DFT results

cubic PbSe (lead selenide) (Fm-3m, cubic), under 4 GPa by PET-OMat-S (machine-learned potential) => isotropic shear modulus μ (Hill approximation) 23.65 GPa, Young's modulus (Voigt–Reuss–Hill average) 62.68 GPa, single-crystal elastic constant C11 150.8 GPa, single-crystal elastic constant C12 14.19 GPa, single-crystal elastic constant C44 9.39 GPa, Hill-averaged Poisson ratio 0.325 [expt.: PbSe (Fm-3m) at ambient pressure: Young's modulus = 65.2 GPa (300 K, ultrasonic pulse-echo), C11 = 124 GPa (300 K), C44 = 15.9 GPa (300 K), Poisson's ratio = 0.291 (isotropic average of measured elastic constants); PbSe (clausthalite, Fm-3m) at ambient pressure: shear modulus = 25.9 GPa; PbSe (rock salt, Fm-3m) at ambient pressure: C12 = 19.3 GPa (298 K)]
SnO, sheet, +1% biaxial strain in its plane by PBEsol => IP 5.4 eV
hexagonal In2PCl (P-6m2, hexagonal) by rev-vdW-DF2 => ρ_calc 3.624 g/cm3, average nearest-neighbor distance 2.666 Å, unit cell dimension a 4.181 Å, unit cell dimension c 17.92 Å, mean In-site bond distance (CN = 3) 2.666 Å
rhombohedral Ti2Ru4PtAl3 (R3m, rhombohedral), +1.5% [0001] uniaxial strain by r2SCAN => V/N 14 Å³/atom